Simulation summary

crystal, symmetry, case, theory, result, experiment
ordered Rb₀.₅Na₀.₅CaAs₀.₅Sb₀.₅, P4mm, -, HSE, calculated lowest direct bandgap 1.559 eV, -
Mg₃N₂, R3̄c, "+1% uniaxial strain along [0001], other dimensions held", HSE, calculated lowest direct bandgap 2.274 eV, unstrained Mg3N2 (Ia-3): band gap 2.8 eV
BaMg₂O₃, Immm, at 2 GPa, HSE, calculated lowest direct bandgap 5.030 eV, -
ordered MgSi₀.₇₅Ge₀.₂₅N₂, P1, +1.2% uniaxial strain along [010], HSE, calculated lowest direct bandgap 5.439 eV, -
PbCdSnS₃, P3m1, "+1.5% biaxial strain in the (0001) plane, other dimensions held", HSE, calculated lowest direct bandgap 1.024 eV; strain-induced change in total energy 4.296 meV per atom; average of the two in-plane principal stresses (tension taken as positive) 1.824 GPa, -
ordered BaCa₂PSb₀.₅As₀.₅, I4mm, -, r²SCAN, calculated lowest direct bandgap 2.227 eV, -
SrMgC2O6, R-3, -2% biaxial strain in the (0001) plane, PBEsol+D3(BJ), calculated lowest direct bandgap 5.266 eV, -
ordered Mg₁.₅Zn₀.₅SiO₄, Cm, +1% uniaxial strain along [001], HSE, calculated lowest direct bandgap 5.726 eV; strain-induced change in total energy 0.834 meV per atom; uniaxial stress (tension positive) 3.046 GPa, -
ordered Ga₀.₆Al₀.₄As₀.₆P₀.₄, Cm, +0.75% shear strain between [001] and [010], r2SCANh, calculated lowest direct bandgap 2.285 eV, -
HfSn₂S₆, R3̄, at 0.5 GPa, DD-r2SCANH, calculated lowest direct bandgap 2.158 eV, -
SrCaMgSe₃, C2/c, -, HSE, calculated lowest direct bandgap 3.171 eV, -
Tl₃VO₄, Imm2, "+1.5% uniaxial strain along [100], other dimensions held", GGA-PBEsol, calculated lowest direct bandgap 2.468 eV, -